Simulation summary

Task: estimate the PBE0@PBE result for InAl2N3 in No. 156 ((0001) in-plane biaxial strain of -3%).
Answer: calculated energy gap 2.81 eV

Q: What does GLLB-SC give for InGaO3 in R32 (-0.75% biaxial strain in the (10-10) plane)?
A: The calculated energy gap is 3.23 eV.
As measured, unstrained InGaO3 (β-Ga2O3 type, C2/m) has a band gap of 3.3 eV (approximate).

Q: What does SCAN give for Hf5CuSn3 in No. 193?
A: The calculated energy gap is 0.00 eV.

Task: estimate the mBJ result for nickel monoxide in No. 166.
Answer: calculated energy gap 4.35 eV
Experimentally, NiO (R-3m) has a band gap of 4.0 eV (powder, O K-edge x-ray emission and absorption).